First-principles data

When GaInO3 (R-3, no. 148) is calculated with SevenNet-l3i5 (machine-learned potential), the volume is 11.6 Å³ per atom. In experiments on GaInO3 (P63/mmc), the volume is 11.42 Å³/atom (diffraction).

We ran RPBE on AuPt (P4/mmm, no. 123) and found that its volume is 17.1 Å³ per atom.

When Fe2Co4Ni (C2/m) is calculated with MEAM (force field), the volume is 11.3 Å³ per atom.

When ordered Sn0.5Ge0.25Si0.25O2 (Pmmm, no. 47) is calculated with rigid-ion Morse (force field), the volume is 10.4 Å³ per atom.

We ran PET-MAD-S 1.6 (machine-learned potential) on ordered BeCd0.5Zn0.5Te1.5Se0.5 (Cm, no. 8) and found that its volume is 25.3 Å³ per atom.

When AsMg3Sb (Cmme, no. 67) is calculated with DFT-PBEsol, the volume is 25.9 Å³ per atom.

When CuCrAsBr (R3m) is calculated with PET-OMat-S (machine-learned potential), the volume is 20.7 Å³ per atom.

When MgGeO3 (magnesium metagermanate) (C2/m, no. 12) is calculated with DFT-PBE, the volume is 10.9 Å³ per atom. In the lab, MgGeO3 (C2/c) shows a volume of 10.88 Å³/atom (293 K, diffraction).

We ran DFT-PBE on ordered Sr0.5Ca0.5Cd2Sb2 (C2/m, no. 12) and found that its volume is 30.5 Å³ per atom.

We ran DFT-PBEsol on pyrite-type rhodium ditelluride and found that its volume is 22.1 Å³ per atom. In the lab, it shows a volume of 22.27 Å³/atom (diffraction).

When ordered Mg0.5Zn0.5Al4HfN6 (Cm, no. 8) is calculated with DFT-PBEsol, the volume is 11.4 Å³ per atom.

When H3NaO5Se (Cc, no. 9) is calculated with DFT-r2SCAN, the volume is 11.5 Å³ per atom.

When Si6SnC5 (P31m) is calculated with DFT-r2SCAN, the volume is 12.7 Å³ per atom.

We ran DFT-PBE on CdSnO3 (cadmium metastannate) (C2/m, no. 12) and found that its volume is 14.5 Å³ per atom.

We ran SevenNet-0+D3(BJ) (machine-learned potential) on ordered Sn0.25Ge0.25Si0.5O2 (C2, no. 5) and found that its volume is 14.8 Å³ per atom.

When C2SiTi (P6_3mc, no. 186) is calculated with PET-OMat-S (machine-learned potential), the volume is 11.9 Å³ per atom.

When BiLuO8V2 (I-4, no. 82) is calculated with PET-OMat-S (machine-learned potential), the volume is 12.4 Å³ per atom.

We ran DFT-PBE on BiIn2 (P-6m2, no. 187) and found that its volume is 30.6 Å³ per atom.

When zinc-blende Si0.5Ge0.5 (F-43m, no. 216) is calculated with DFT-PBEsol, the volume is 21.3 Å³ per atom.

We ran PET-MAD-S 1.6 (machine-learned potential) on GeSi5W3 (Imm2, no. 44) and found that its volume is 13.6 Å³ per atom.

When As2CaCoNi (I-4m2, no. 119) is calculated with MACE-MPA-0 (machine-learned potential), the volume is 16.6 Å³ per atom.

We ran PET-MAD-S 1.6 (machine-learned potential) on Bi3Na (P6_3/mmc, no. 194) and found that its volume is 30.0 Å³ per atom.

We ran SevenNet-l3i5 (machine-learned potential) on ordered V2CoNiSi0.5Ge1.5 (Fmm2, no. 42) and found that its volume is 14.1 Å³ per atom.

When ordered ZnSi0.5Ge0.5As2 (I-4, no. 82) is calculated with DFT-PBE, the volume is 22.9 Å³ per atom.